Simulation summary

| formula | space group | system | lab value | theory | atomic volume [Å³ per atom] |
|---|---|---|---|---|---|
| TiAs2S6 | R3 | - | - | DFT (LDA) | 22.4 |
| YInSe2 | R-3m | - | - | DFT (PBEsol) | 27.2 |
| ScAs3Se4Te2 | Cm | - | - | r2SCAN+D3(BJ) | 26.1 |
| rhombohedral Se | R-3 | at 6 GPa | Se (R-3) at ambient pressure: volume = 27.51 Å³/atom (diffraction) | DFT (LDA) | 20.8 |
| Ta2NbIr | Ama2 | - | - | r2SCAN+D3(BJ)-ATM | 16.9 |
| AgI | Cmme | - | AgI (P6mm): volume = 34.45 Å³/atom (diffraction) | HSE06+D3(BJ) | 33.0 |
| BeCu2SiS4 | I-42m | - | - | DFT (PBEsol) | 16.3 |
| ScInGa2N4 | P3m1 | - | - | DFT (PBEsol) | 13.1 |
| Ag2HfCl6 | P-31m | - | - | r2SCAN+rVV10 | 25.1 |
| BeGaAlTe4 | I-4 | - | - | DFT (r2SCAN) | 29.1 |
| Cu2InAlSe4 | I-4 | +1.5% biaxial strain in the (001) plane | - | DFT (PBEsol) | 22.9 |
| Hg4CdSe2Te3 | Imm2 | -0.5% biaxial strain in the (010) plane | - | DFT (r2SCAN) | 32.8 |